Q: What does PBEsol give for YInGa2O6 (P-3m1) (+3% biaxial strain in the (0001) plane)?
A: The lattice constant a is 3.517 Å, the lattice constant c is 11.42 Å, the density is 5.960 g/cm³, the mean distance to the nearest neighbour is 1.988 Å, the shortest distance from Ga to its first shell of neighbours is 1.881 Å and the longest distance from Ga to its first shell of neighbours is 2.031 Å.

Q: What does PET-OMAD-S (machine-learned potential) give for Ti<sub>6</sub>InPb (P-6m2) ((11-20) biaxial strain, ε<sub>∥</sub> = -3%, ε<sub>⊥</sub> = 0)?
A: The energy relative to the unstrained cell is 23.30 meV/atom and the mean in-plane stress, positive in tension is -7.700 GPa.

Q: What does PBE give for wurtzite HgS (P63mc)?
A: The lattice constant a is 4.246 Å, the lattice constant c is 6.931 Å, the density is 7.141 g/cm³ and the mean distance to the nearest neighbour is 2.596 Å.
In the lab, HgS (cinnabar, P3121) shows a density of 8.2 g/cm³ (calculated from cell data, X-ray cell).

Task: estimate the PBEsol result for InGa<sub>2</sub>As<sub>2</sub>Sb (I-4m2).
Answer: formation energy -0.2 eV per atom

Task: estimate the PBE result for WMo<sub>2</sub>C<sub>3</sub> (P-6m2) (P = 9 GPa).
Answer: volume 10 Å³ per atom

Task: estimate the r2SCAN result for SnSi<sub>7</sub>C<sub>8</sub> (P3m1) (-0.8% (0001) biaxial strain).
Answer: volume 11 Å³ per atom

Q: What does r2SCAN give for copper silver sulfide (AgCuS) (Cmcm)?
A: The lattice constant a is 3.936 Å, the lattice constant b is 6.764 Å, the lattice constant c is 8.256 Å, the density is 6.149 g/cm³, the mean distance to the nearest neighbour is 2.317 Å and the shortest distance from Cu to its first shell of neighbours is 2.256 Å.
In experiments on it, a = 4.06, b = 6.66, c = 7.99 Å (diffraction, on the paper's own axes) and the density is 6.194 g/cm³ (stromeyerite, X-ray density).

Task: estimate the LDA result for Sb (Im-3m).
Answer: density of states within about 0.4 eV of the Fermi level 0.607 states/eV per atom